DFT results

Calculations on Al2GaY3N6 [P3m1, trigonal] with LDA yield a computed energy gap of 1.9 eV.

With PBEsol, we obtain for Li3Cs2I5 [C2/m, monoclinic] a computed energy gap of 3.8 eV.

Calculations on SnGe2N4 [Imma, orthorhombic] (+1.5% biaxial strain in the (010) plane, other dimensions held) with r²SCANh yield a computed energy gap of 1.7 eV.

With SCAN, we obtain for SnNiCu [P4/nmm, tetragonal] a computed energy gap of 0.0 eV.

Calculations on Ti4NiAg [Cmmm] with r²SCAN+rVV10 yield a computed energy gap of 0.0 eV.

With HISS, we obtain for PtIr [P4/mmm, tetragonal] a computed energy gap of 0.0 eV.

With PBEsol, we obtain for Mn3VNb2 [P4/mmm, tetragonal] a computed energy gap of 0.0 eV.

Calculations on Ba2MgS2Br2 [I4/mmm] (-2% biaxial strain in the (100) plane) with HSE06 yield a computed energy gap of 3.5 eV.

In experiments on Al0.5In0.5P (alloy, F-43m), the smallest direct gap is 2.61 eV (film, 6e+17 carriers per cm³, p-type cladding layer in laser structure, photoreflectance). With BEEF-vdW, we obtain for AlInP2 [P-4m2, tetragonal] (+0.5% biaxial strain in the (110) plane) a computed energy gap of 1.6 eV.

Calculations on Y2ZnAl [Immm] with r2SCAN yield a computed energy gap of 0.0 eV.

In the lab, unstrained YNbO4 (monoclinic fergusonite, C2/c) shows a band gap of 4.56 eV (powder, 300 K, diffuse reflectance). Calculations on tetragonal yttrium orthoniobate (+0.8% biaxial strain in the (001) plane) with r²SCAN-L yield a computed energy gap of 3.9 eV.

Calculations on NiPdCl6 [R-3, rhombohedral] with PBE0 (remark: not the ground state) yield a computed energy gap of 2.6 eV.